As measured, Cs2PdF6 (Fm-3m) has a = 9 Å (diffraction).
Q: What does PBEsol give for Cs2PdF6 (space group #225)?
A: The cell parameter a is 8.941 Å, the volumetric mass density is 4.519 g/cm³, the ⟨dNN⟩ is 2.200 Å and the closest atom–atom distance is 1.921 Å.

Q: What does PBE+D3(BJ) give for the (11-20) surface plane of ZnSiP2 (space group #156) (7.5 Å thick layer)?
A: The electron affinity (EA) is 4.69 eV.

Task: estimate the PBE result for substitutional B on the C site (B_C) in Hf4C3N (space group #221) (sublattice concentration 1/12).
Answer: near-Fermi-level density of states (DOS, window half-width ≈ 0.4 eV) 0.191 states/eV per atom

Task: estimate the SevenNet-0 (machine-learned potential) result for In2Hf2O7 (space group #12).
Answer: volume 15.5 Å3/atom

Task: estimate the LDA result for a (10-10) film of NiCdSn2 (about 7 Å thick (on the ordered crystal's own axes), with Ge for the outermost Sn).
Answer: near-Fermi-level density of states (DOS, window half-width ≈ 0.2 eV) 0.488 states/eV per atom

Q: What does PBE give for Be2Zn4Te2SSe3 (space group Cm)?
A: The hole effective mass (harmonic mean over directions) is 0.274 m₀.

Q: What does WC give for TiFeSb (space group F-43m)?
A: The near-Fermi-level density of states (DOS, window half-width ≈ 0.4 eV) is 0.950 states/eV per atom, the spin polarization ratio near the Fermi energy is -58.09 % and the maximum atom-resolved spin moment is 1.198 μ_B.

When TiN (Fm-3m) is measured, the volume is 9.51 Å³/atom (diffraction).
Task: estimate the PET-OMat-S (machine-learned potential) result for rock-salt TiN (space group #225).
Answer: volume 9.6 Å3/atom

Q: What does r²SCAN give for AcN (space group #186)?
A: The near-Fermi-level density of states (DOS, window half-width ≈ 0.4 eV) is 0.046 states/eV per atom.

Q: What does PBE give for substitutional Si on the P site (Si_P) (next to 4 Al) in In3Al3P2Sb4 (space group #156) (16.7% Si substitution) (remark: doubtful)?
A: The total magnetization of the cell is 0.498 μ_B and the maximum atom-resolved spin moment is 0.021 μ_B.

Q: What does HSE06@PBE give for ordered Cs0.5Rb0.5Br0.5I0.5 (space group #139)?
A: The calculated E_gap is 4.57 eV.

Q: What does PBEsol give for La2LiAg3 (space group R-3m)?
A: The formation energy from the elements is -0.15 eV atom⁻¹.